Computed values

revTPSS gives V<sub>2</sub>InB<sub>2</sub> (space group Cmmm) a calculated bandgap energy of 0.0 eV.
PBE0@PBE gives Si<sub>5</sub>GeN<sub>8</sub> (space group Pm) a calculated largest energy gap near the Fermi level of 6.193 eV and a calculated electronic gap between occupied and empty levels of 6.193 eV.
r²SCAN predicts that Hf2CoNi3Si4 (space group C222) has a calculated bandgap energy of 0.0 eV.
GGA-PBEsol predicts that the (11-20) surface of GeSnPCl (space group R3m) (5.9 Å film) has a mean nearest-neighbor separation of 2.476 Å, a geometric slab thickness excluding atomic radii of 4.430 Å and a minimum nearest-neighbour distance of 2.325 Å.
GGA-PBE gives Te substituting for Bi (4-fold site) in Bi13O20 (space group I23) (1 in 13) an a of 10.52 Å, a doped-site bond distance d<sub>avg</sub>, averaged over the 4 nearest neighbours of 1.998 Å and a volume change per atom of 1.475 %.
GGA-PBE predicts that the (311) surface of Ni (space group Fm-3m) (9.4 Å film) has a net magnetization of 0.7 μ_B/atom.
PET-OMat-S (machine-learned potential) predicts that Ga<sub>3</sub>Sb<sub>2</sub>P (space group Imm2) has an atomic volume of 27 Å³/atom.
HSE gives a (010)-oriented SnGeTe<sub>2</sub> surface (space group Cm) (film 6.5 angstroms in thickness) a calculated smallest direct gap of 0.784 eV.
r²SCAN predicts that PbSiS3 (space group R3c) (remark: doubtful: it includes the strain energy of another functional's geometry) has a ΔH<sub>f</sub> of -0.6 eV/atom.
GGA-PBEsol gives a neutral H interstitial (H<sub>i</sub>) in MoGeSi (space group Pnma) (24-atom supercell, referenced to the pure elements) a defect formation enthalpy ΔH<sub>f</sub> of 0.6 eV.
GGA-PBEsol gives a (11-20)-oriented In<sub>2</sub>GaAl<sub>2</sub>As<sub>5</sub> surface (space group R3m) (film 6.2 angstroms in thickness) a mean nearest-neighbor separation of 2.500 Å, a geometric slab thickness excluding atomic radii of 4.890 Å and a minimum nearest-neighbour distance of 2.426 Å.
r²SCAN gives MnCoPd<sub>6</sub> (space group P4/mmm) a net magnetization of 1.0 μ_B/atom.
r²SCAN gives C15 HfV<sub>2</sub> (space group Fd-3m) a density of states N(E) averaged over approximately E<sub>F</sub> ± 0.4 eV of 2.135 states/eV per atom.
PET-OMat-S (machine-learned potential) predicts that AgAuTe (space group Cmcm) (remark: doubtful: it relaxed to a cell whose proportions differ from the given one's by over 8%) has an atomic volume of 28 Å³/atom.
WC gives BeFeCo2 (space group Fm-3m) a net magnetization of 1.1 μ_B/atom.
GGA-PBE predicts that a (010) slab of ordered In0.25Al0.25Ga0.5P (space group Cm) (film thickness 7.9 Å) has an electron affinity of 3.8 eV.
HSE06@PBE predicts that a (001) film of Sr2PdO3 (about 13 Å thick, with Ba for the outermost Sr) has an ionization potential (IP) of 3.4 eV.
GGA-PBE gives InTe (space group Fm-3m) a density of states N(E) averaged over approximately E<sub>F</sub> ± 0.2 eV of 0.500 states/eV per atom and an average v<sub>F</sub> of 9.303 10⁵ m/s.
PET-OMAD-S (machine-learned potential) predicts that CdSnPAs (space group R3m) has a ΔH<sub>f</sub> of 0.0 eV/atom.
HSEsol gives a nanosheet of NaBiCl<sub>4</sub> (space group C2/m) (1-layer-thick film) a calculated smallest direct gap of 3.933 eV.
SevenNet-l3i5+D3(BJ) (machine-learned potential) gives MgSn<sub>3</sub>O<sub>4</sub> (space group Pmm2) a frequency of the lowest Γ-point optical mode (negative values denote imaginary frequencies) of 77.69 1/cm.
PBE+D3(BJ) gives substitutional Sb on the Se site (SbSe) in Rb<sub>5</sub>CuSe<sub>3</sub> (space group P31m) (on 1 of 9 sublattice sites) a calculated electronic gap between occupied and empty levels of 0.131 eV.
In experiments on CaH2 (distorted PbCl2 type, Pnma), the density is 1.9 g/cm³. GGA-PBEsol predicts that CaH<sub>2</sub> (space group P4<sub>2</sub>/mnm) has an a of 4.999 Å, a c of 3.652 Å, a density ρ of 1.532 g/cm^3, a mean nearest-neighbor separation of 2.218 Å and a mean bond length at the Ca site for 6-fold coordination of 2.240 Å.
GGA-PBEsol gives a nanosheet of GaS an electron affinity of 3.8 eV.
PET-MAD-S 1.6 (machine-learned potential) predicts that CsNaK<sub>2</sub>Cl<sub>4</sub> (space group Amm2) has a largest normal-mode wavenumber at the simulation cell's Brillouin-zone center of 229.9 1/cm.
In experiments on BaSi2 (P6/mmm), a = 4.39, c = 4.83 Å (diffraction). In experiments on BaSi2 (orthorhombic BaSi2 type, Pnma), the density is 3.68 g/cm³. DFT-LDA predicts that BaSi2 (space group P6/mmm) has an a of 4.058 Å, a c of 4.976 Å, a density ρ of 4.527 g/cm^3, a mean nearest-neighbor separation of 2.701 Å and a minimum nearest-neighbour distance of 2.343 Å.
As measured, the (110) surface of GaP (F-43m) has a surface energy of 1.9 J/m² (zinc-blende, (110) face). DFT-LDA gives a (110)-oriented 3C-GaP surface (film 7.7 angstroms in thickness) a surface energy per unit area of 1.0 J m⁻².
GGA-PBEsol predicts that ordered Hf0.5Ti0.5GaAs (space group C2) has an a of 5.111 Å, a lattice parameter b of 8.645 Å and a c of 5.143 Å.
DFT-LDA predicts that Cu<sub>5</sub>Zn<sub>2</sub> (space group C2/m) (remark: doubtful: it includes the strain energy of another functional's geometry) has a ΔH<sub>f</sub> of 0.0 eV/atom.
r²SCAN gives a neutral N vacancy (site 2 of 2) in BN (space group P-6m2) (36-atom cell) a total spin magnetic moment of the cell of 1 μ_B and a highest spin moment of any atom of 0.106 μ_B.
GGA-PBEsol gives M'-LuTaO<sub>4</sub> a ΔH<sub>f</sub> of -3.3 eV/atom.
When bulk ZrO2 (tetragonal, P42/nmc) is measured, the band gap is 5.8 eV. PBE0@PBE predicts that a (100)-oriented tetragonal ZrO<sub>2</sub> surface (film 7.2 angstroms in thickness) has a calculated bandgap energy of 6.2 eV.